Compound & Symmetry & Method & Finite-temperature volume V at 300 K (DFT-PBEsol, vibrations included) [Å³ per atom] & observed \\
\hline
Mn6Ga2C & P4/mmm & PBEsol, at 300 K with vibrations & 11.30 & - \\
orthorhombic CrZn$_5$ & Cmmm & PBEsol, at 300 K with vibrations & 13.87 & - \\
U2RhC2 & I4/mmm & PBEsol, at 300 K with vibrations & 14.52 & - \\
rhombohedral CaN$_2$Ta & R$\bar{3}$m & PBEsol, at 300 K with vibrations & 11.93 & - \\
monoclinic CrMnSi$_2$ & P2$_1$ & PBEsol, at 300 K with vibrations & 11.59 & - \\
L10 CoPt & P4/mmm & PBEsol, at 300 K with vibrations & 13.08 & volume = 13.34 Å³/atom (diffraction) \\